First-principles data

* orthorhombic Ba₅Pt₂In (Fmmm), point defect Ge(In), 1 out of 4: GGA-PBEsol density of states within about 0.4 eV of the Fermi level 0.735 states/eV per atom
* (010) monoclinic ScIrO₄ surface (P2₁/c), 7.6 Å thick layer: MS-PBEl work function 5.9 eV
* tetragonal TiW₇ (P4/mmm), point defect v(W)⁰ (site 4 of 4), periodic cell with 32 atoms: GGA-PBEsol density of states within about 0.4 eV of the Fermi level 0.572 states/eV per atom
* In₂Si₂P₃Br₃, point defect Cd(In) in a sheet, with 25% cadmium: revTPSS (remark: doubtful) work function 5.8 eV
* zircon-type ScVO₄ (I4₁/amd), point defect P(V), 1 out of 6: HSE theoretical widest gap near the Fermi level 4.359 eV, theoretical gap between filled and empty levels 4.359 eV; vs experiment: undoped ScVO4 (I41/amd): optical gap = 3.49 eV (77 K, lowest band of the luminescence excitation spectrum)
* Heusler MnCo₂Ge, point defect Cr(Mn), with 25% chromium: MS-PBEl density of states within about 0.4 eV of the Fermi level 0.337 states/eV per atom, spin polarisation near the Fermi level 91.65 %, net spin moment of the cell 19 μB, largest spin moment on one atom 3.166 μB
* tetragonal Ba₂AuIn₃Al₄ (P4̄m2), point defect v(Ba)⁰, periodic cell with 30 atoms: r²SCAN density of states within about 0.4 eV of the Fermi level 0.387 states/eV per atom
* SrRh6GeAs3 (P-6m2), neutral Rh vacancy (12-fold site), 33-atom cell, from the pure elements: r²SCAN formation energy 1.1 eV